* cesium magnesium bromide (CsMgBr₃) (P6₃/mmc): HSE06@PBE computed direct gap E_g,dir 5.191 eV
* Na₂YTe₂F (Cmmm): PW91 mean atomic volume 29 Å³ per atom
* zinc-blende CdTe (F-43m), at 3 GPa: MACE-MPA-0 (machine-learned potential) mean atomic volume 34 Å³ per atom; vs experiment: CdTe (F-43m) at ambient pressure: volume 34.01 Å³/atom (diffraction)
* Pb₂ZrSnO₆ (Amm2): DFT (PBEsol) computed bandgap 2.3 eV
* Co₄HfZrSi₄ (C2/m): DFT (PBE) min. Hf–1NN distance 2.888 Å, longest Hf bond length in the first coordination shell 3.051 Å
* wurtzite aluminum antimonide, +0.5% biaxial strain in the (0001) plane: DFT (PBE) ΔE vs. the undeformed cell 0.504 meV atom⁻¹, average in-plane normal stress (+ tensile, − compressive) 0.558 GPa
* YSc2GaN4 (I-4m2): PET-OMAD-S (machine-learned potential) mean atomic volume 12 Å³ per atom
* InAlPSb (R3m): r2SCAN+D3(BJ) computed bandgap 0.6 eV
* LaAlO3 (P3m1): HSE03 computed direct gap E_g,dir 3.960 eV; vs experiment: LaAlO3 (R-3c): band gap 5.6 eV (single crystal, optical measurement)
* silver aluminum telluride (AgAlTe₂) (P3̄m1), +3% biaxial strain in the (0001) plane: PW91 Fermi velocity averaged over the Fermi surface 3.742 10⁵ m/s, ΔE vs. the undeformed cell 10.52 meV atom⁻¹, average in-plane normal stress (+ tensile, − compressive) 2.077 GPa
* anatase TiO2 (I41/amd), -2.4% uniaxial strain along [001]: rev-vdW-DF2 wavenumber of the lowest-lying optical phonon at the Brillouin zone centre (negative if imaginary) 119.2 cm-1
* InGa₂SbAs₂ (P3m1): PET-OMAD-S (machine-learned potential) elastic stiffness coefficient c44 23.80 GPa, VRH Poisson's ratio 0.279, empirical Vickers hardness estimate 4.186 GPa, v_L (polycrystal) 4.059 km/s, polycrystalline shear wave velocity 2.246 km/s, θ_D^el 249.9 K